Simulation summary

tetragonal Y2Ir4SnGe3 in P-4m2, #115 / r2SCAN meta-GGA / volume per atom 18.4 Å3/atom
orthorhombic BaAu2Zn in Pnma, #62 / r2SCAN meta-GGA / volume per atom 23.8 Å3/atom
Co2Ni3Cu in P-3m1 / r2SCAN meta-GGA / volume per atom 10.8 Å3/atom
tetragonal CsCd4P3 in P4/mmm, #123 / r²SCAN+rVV10 / volume per atom 25.6 Å3/atom
monoclinic C8H7BrO in Cc, #9 / r²SCAN+rVV10 / volume per atom 10.5 Å3/atom [measured: volume 11.18 Å³/atom (173 K, diffraction)]
tetragonal K3ZnNi2F9 in P4/mmm, #123 / r²SCAN+U / volume per atom 13.0 Å3/atom
tetragonal ZrCuSi2 in I4/mmm, #139 / r2SCAN meta-GGA / volume per atom 15.5 Å3/atom
CuPd2S4 in Fd-3m / r2SCAN meta-GGA / volume per atom 17.6 Å3/atom
orthorhombic Ca6In5Sn in Cmmm, #65 / r2SCAN meta-GGA / volume per atom 28.2 Å3/atom
eta-carbide-type Ti3Zn3O / r2SCAN meta-GGA / volume per atom 13.2 Å3/atom
orthorhombic Ti6Mn5Ir in Immm, #71 / r2SCAN meta-GGA / volume per atom 13.7 Å3/atom
tetragonal Ba2SrPd4Sb3 in P-4m2, #115 / r²SCAN+rVV10 / volume per atom 25.3 Å3/atom
trigonal TlZnRuCl6 in P312, #149 / r²SCAN+rVV10 / volume per atom 26.2 Å3/atom
KGa(PO4)F in Pna21 / r2SCAN meta-GGA / volume per atom 13.1 Å3/atom
orthorhombic Zr2Mn2In in Cmmm, #65 / r2SCAN meta-GGA / volume per atom 19.7 Å3/atom
monoclinic K2TlLaCl6 in P21/c, #14 / r²SCAN+rVV10 / volume per atom 32.0 Å3/atom
trigonal BaLaPd2Sb2 in P-3m1, #164 / r²SCAN+rVV10 / volume per atom 27.5 Å3/atom
monoclinic Ta4Nb5Rh2 in C2/m, #12 / r2SCAN meta-GGA / volume per atom 17.2 Å3/atom
C14H14Zr in Cc / r²SCAN+rVV10 / volume per atom 9.3 Å3/atom
tetragonal Rb3Ca2Br7 in I4/mmm, #139 / r²SCAN+rVV10 / volume per atom 36.9 Å3/atom
monoclinic Sc6As5P in C2/m, #12 / r2SCAN meta-GGA / volume per atom 20.2 Å3/atom
tetragonal LaOs2Al2B in P4/mmm, #123 / r2SCAN meta-GGA / volume per atom 16.9 Å3/atom
orthorhombic Lu2Ir3Si5 in Ibam, #72 / r2SCAN meta-GGA / volume per atom 16.1 Å3/atom
triclinic C15H9BrMnN3O3 in P-1, #2 / r²SCAN+rVV10 / volume per atom 11.3 Å3/atom